compound; space group; case; theory; remark; result; measured
tetragonal AlAgRhTi; I4̄m2; -; r2SCAN-L; -; formation energy -0.32 eV/atom; -
ZrHfS₂Te₂; -; 2D sheet, uniaxial strain of +1.5% in the sheet plane, transverse to the shortest primitive vector; r²SCAN; -; "lattice constant a 3.801 Å; lattice constant b 6.698 Å; mean distance to the nearest neighbour 2.663 Å; height between the outermost atoms 3.737 Å; shortest distance from S to its first shell of neighbours 2.544 Å; longest distance from S to its first shell of neighbours 2.587 Å"; -
CoRhCl6; R-3; at 6 GPa; r²SCAN; doubtful: the run may have ended in a false, metastable or unconverged electronic or spin state; "lattice constant a 5.721 Å; lattice constant c 15.50 Å; density 4.246 g/cm³; mean distance to the nearest neighbour 2.311 Å; shortest distance from Co to its first shell of neighbours 2.334 Å; longest distance from Co to its first shell of neighbours 2.334 Å"; -
cubic CoMoSi; F4̄3m; -; GGA-PBEsol; -; formation energy -0.25 eV/atom; -
NaCl-type SnTe; -; -; HSE; -; calculated smallest direct gap 0.226 eV; band gap 0.18 eV (NaCl type, 300 K)
rhombohedral WTaCSi; R3m; -; HSE; doubtful: it includes the strain energy of another functional's geometry; formation energy -0.12 eV/atom; -
monoclinic C₆H₄S₄; P2₁/c; under 6 GPa pressure; PET-MAD-S 1.6+D3(BJ) (machine-learned potential); -; volume 10.6 Å³/atom; C6H4S4 (P21/c) at ambient pressure: volume 13.96 Å³/atom (150 K, diffraction)
monoclinic Ga₄PbBaO₈; Pm; -; SevenNet-l3i5 (machine-learned potential); -; lowest optical phonon at the zone centre (negative if imaginary) 40.45 cm⁻¹; -
rhombohedral Sc₂Se₂Te; R3m; -; r2SCAN+rVV10; -; calculated band gap 0.66 eV; -
orthorhombic Zn₂Mg₂CsAs₃; Pmmm; -; r²SCAN; -; hole mass (harmonic mean over directions) 0.314 m_e; -
tetragonal Mn₂GeIn; P4/mmm; -; DFT-LDA; -; volume 13.6 Å³/atom; -
orthorhombic SnVO₄; Pmc2₁; -; r2SCAN+rVV10; -; magnetic moment 0.17 μB/atom; -
rhombohedral Al₇N₅P₂; R3m; -; PET-OMat-S (machine-learned potential); -; bulk modulus 135 GPa; -
orthorhombic Pd₆FeMn₂; Fmmm; sheared by +4.5% between the [100] and [010] axes; MACE-MPA-0 (machine-learned potential); not the ground state; "energy relative to the unstrained cell 8.011 meV/atom; shear stress 3.789 GPa"; -
tetragonal AgMnZr₂; P4/mmm; under 7.5 GPa pressure; r²SCAN; -; "density of states within about 0.2 eV of the Fermi level 0.795 states/eV per atom; mean Fermi velocity 3.832 10⁵ m/s"; -
open-framework Si (Si24); -; sheared by +2.25% between the [010] and [100] axes; SCC-DFTB (tight binding); -; "energy relative to the unstrained cell 1.787 meV/atom; shear stress 1.155 GPa"; -
trigonal MnP₂Se₂; P3̄m1; -; rev-vdW-DF2; -; magnetic moment 0.41 μB/atom; -
Ta2PdNiSi4; Pm; -; GGA-PBEsol; -; density of states within about 0.2 eV of the Fermi level 0.391 states/eV per atom; -
hexagonal Zn₂Rh₃Ba; P6/mmm; (0001) biaxial strain, ε = -2.4%; vdW-DF-C09; -; "energy relative to the unstrained cell 14.65 meV/atom; mean in-plane stress, positive in tension -5.731 GPa"; -
orthorhombic Cd₃MgSeTe₃; Amm2; -; HSEsol; -; calculated smallest direct gap 1.411 eV; -
BaSiO3; Pm-3m; on the lattice of SrSiO3; r²SCAN; doubtful; hole mass (harmonic mean over directions) 0.688 m_e; -
tetragonal AuZrMg; P4/nmm; -; mTASK; -; density of states within about 0.2 eV of the Fermi level 0.290 states/eV per atom; -
tetragonal Sn₃InPt₄La₂; P4̄m2; -; PET-MAD-S 1.6 (machine-learned potential); -; volume 22.7 Å³/atom; -
orthorhombic Li₂RbBrCl₂; Immm; ε_[010] = +1.6%, uniaxial; TASK; -; electron effective mass 0.46 m_e; -